crystal & space group & case & lab value & theory & remark & result \\
\hline
Pd4AuB & C2/m & (3 1 -2)-oriented surface & - & r2SCAN & - & vacuum work function 5.04 eV \\
Zr2Ni3Si & P6_3/mmc & - & - & r2SCAN & - & net magnetization 0.00 Bohr magnetons per atom \\
Sr5Mn5O13 & P4/m & - & - & r2SCAN+U & - & compression modulus 134 GPa \\
Sc4As3Se & Cmmm & - & - & PBEsol & - & ΔEf -1.53 eV per atom \\
mullite-type Bi2Al4O9 & - & - & volume 11.87 Å³/atom (diffraction) & r2SCAN & - & volume per atom 11.9 Å^3/atom \\
full-Heusler Fe2TiSi & - & temperature: 300, doping: 20 & - & r2SCAN's bands with HSE06's correction to the gap (without spin-orbit coupling) & - & calculated energy gap Eg of the underlying band structure (overlap taken as negative) 1.93 eV \\
Ca3Cu12NiSn16O48 & Fmm2 & - & - & HSE06 & - & volume per atom 11.2 Å^3/atom \\
CdIn2GeN4 & I-42m & start: HSE06 & - & G0W0 from HSE06 & - & lowest direct HSE06+G0W0 bandgap 1.47 eV; minimum direct gap minus fundamental gap (G0W0 on HSE06) 0.00 eV \\
Hg4BeSe5 & I-4 & O interstitial & - & r2SCAN+rVV10 & - & interstitial oxygen binding energy 0.95 eV; relaxation volume Ω_rel of an interstitial oxygen atom 10.0 Å3; M_tot(host cell + one O atom) − M_tot(host cell) 0.00 μ_B \\
Cd2Ge2AsP3 & C2 & - & - & HSE06 & - & volume per atom 23.1 Å^3/atom \\
CaLa7Ta8O8N16 & P1 & - & - & HSE06 & - & calculated bandgap energy 0.61 eV \\
LiScGeO4 & Pnma & - & - & r2SCAN+rVV10 & - & crystal density 4.00 g/cm3; formation energy ΔEcp relative to the most competing phases 17 meV per atom; cohesive energy (E_coh) 5.78 eV per atom \\
Li4TiS4 & I-42m & - & - & r2SCAN+rVV10 & - & ΔEf -1.49 eV per atom \\
PtC8S4F12 & P2_1/c & - & - & r2SCAN+D4 & - & compression modulus 11 GPa \\
Hf5NiSn3 & P6_3/mcm & (11-22)-oriented surface, NM calculation & - & LDA & - & vacuum work function 4.20 eV \\
Er2Co2Sn & Immm & - & - & r2SCAN & 4f moments left out & net magnetization 0.29 Bohr magnetons per atom \\
SrZn(SeO3)2 & P2_1/c & - & - & r2SCAN & - & r2SCAN high-frequency relative permittivity 3.05 \\
TiNi2Cu & Pmmn & (001) surface, sites: 1 & - & RPA, on RPBE's structures & - & RPA adsorption energy of Cl -1.65 eV; E_ads^RPA(OH) -0.96 eV; atomic chlorine adsorption energy minus OH adsorption energy within the random-phase approximation (RPA) -0.69 eV \\
KInTe2 & I4/mcm & no spin & KInTe2 (I4/mcm): volume 33.53 Å³/atom (diffraction) & r2SCAN+rVV10 & - & volume per atom 33.9 Å^3/atom \\
hexagonal InGaO3 & P63/mmc & - & - & a search for surface states (r2SCAN) & - & calculated extent of unoccupied surface states into the band gap 0.17 eV; calculated energy by which filled surface states extend into the bandgap 0.57 eV; calculated portion of the bandgap spanned by surface states 0.74 eV \\
α-bismuth arsenate & - & (0 1 1)-oriented surface & - & r2SCAN & - & VBM depth below vacuum 7.58 eV \\
Cu8Ga7IrO16 & P1 & - & - & r2SCAN & - & compression modulus 93 GPa \\
CdAl4As4Se & R3m & - & - & DD-r2SCANH with spin-orbit coupling & - & smallest vertical gap relative to the band gap Eg, both from DD-r2SCANH 0.17 eV \\
Mg3ZnTe4 & P-43m & - & - & HSE06 & - & calculated bandgap energy 2.77 eV \\